DFT results

crystal & space group & system & measured & theory & remark & result \\
\hline
Mg5CdS6 & Cm & - & - & r2SCAN meta-GGA & - & computed E$_{gap}$ 3.5 eV \\
w-boron nitride & P6$_3$mc & ε_[11$\bar{2}$0] = -1.2%, uniaxial & unstrained BN (F-43m): volume = 5.91 Å³/atom (diffraction) & DFT (PBEsol) & - & volume per atom 6 Å^3/atom \\
Mg$_3$Cd$_3$Se$_2$Te$_4$ & P3m1 & - & - & PBEsol+D3(BJ) & doubtful & average electronic part of the relative permittivity 6.861; mean long-wavelength refractive index 2.619 \\
LaCuO & P4/nmm & - & - & r²SCAN+D4 & - & mean density of states in a window of roughly ±0.2 eV centred on E$_F$ 0.228 states/eV per atom \\
In$_3$P$_2$N & P3m1 & - & - & r²SCAN+rVV10+SOC & - & volume per atom 22 Å^3/atom \\
Ca$_2$AgO$_6$I & R3 & +4.5% uniaxial deformation along [1$\bar{1}$00], cell otherwise fixed & - & DFT (PBEsol) & without LO-TO splitting & highest Γ-point phonon frequency 645 cm^-1 \\
ZrMo3B4 & Pmm2 & - & - & GAM & - & mean density of states in a window of roughly ±0.2 eV centred on E$_F$ 0.383 states/eV per atom \\
La$_3$LuAg$_4$O$_4$ & I4mm & - & - & r2SCAN meta-GGA & without LO-TO splitting & highest Γ-point phonon frequency 562 cm^-1 \\
HgCN2 & P21/c & +2.4% uniaxial strain along [001] & - & HSE06 hybrid DFT & - & computed E$_{gap}$ 3.2 eV \\
bismuth oxysulphide (Bi$_2$O$_2$S) & Pnnm & ε_[001] = +1%, uniaxial & - & HSE06 hybrid DFT & - & computed smallest valence-to-conduction band gap at the same k-point 2.054 eV \\
CuSe & C2/m & - & CuSe (P63/mmc): volume = 19.31 Å³/atom (diffraction) & DFT-LDA & doubtful: it relaxed to a cell whose proportions differ from the given one's by over 8% & volume per atom 16 Å^3/atom \\
ordered Ta$_3$Mo$_{0.5}$W$_{1.5}$ & Amm2 & - & - & r2SCAN meta-GGA & without LO-TO splitting & highest Γ-point phonon frequency 216 cm^-1 \\